orthorhombic Ta3MoAu2 [Amm2]
functional: rSCAN
remark: doubtful: it includes the strain energy of another functional's geometry
ΔH_mix relative to Ta2Au (Fmmm) and Mo2Au (Fmmm): -38.31 meV per atom

trigonal Cd2HgZn3Te6 [P3m1]
functional: MACE-MPA-0+D3(BJ) (machine-learned potential)
heat of formation: -0.3 eV atom⁻¹

hexagonal BiSeBr [P6_3mc]
functional: HSE06+D3(BJ)
calculated VBM–CBM gap: 1.9 eV
expt.: BiSeBr (Pnma): band gap = 1.5 eV (experimental value quoted from Springer Materials)

orthorhombic Y4AsBiSb2 [Cmmm], (001) plane strained biaxially by -3.6%
functional: OFR2
D(E) averaged from about 0.2 eV below to about 0.2 eV above EF: 0.142 states/eV per atom
strain energy per atom: 34.38 meV per atom
average in-plane normal stress (+ tensile, − compressive): -5.538 GPa

rhombohedral RbLaSTe [R3m]
functional: DFT (r2SCAN)
CBM effective mass: 0.66 m_0

tetragonal ScAuAg [I4mm]
functional: HSE12s
second-order elastic constant C13: 73.18 GPa
second-order elastic constant C33: 194.9 GPa
second-order elastic constant C44: 56.48 GPa
ν_VRH: 0.302

rhombohedral Zr2WV3 [R-3m], same cell size and shape as Zr2WMo3
functional: rev-vdW-DF2
D(E) averaged from about 0.2 eV below to about 0.2 eV above EF: 1.918 states/eV per atom

In2GaTe3 [P-3m1]
functional: PET-MAD-S 1.6 (machine-learned potential)
softest optical mode frequency at q = 0 (negative if unstable): 61.06 cm^-1